Computed values

optB86b-vdW run on fluorite-type PtSn2 (Fm-3m) finished: theoretical band gap = 0.00 eV
PBE run on griceite (lithium fluoride), 10 GPa finished: volume = 7.5 Å³/atom; vs measured: LiF (Fm-3m) at ambient pressure: volume 8.17 Å³/atom (diffraction)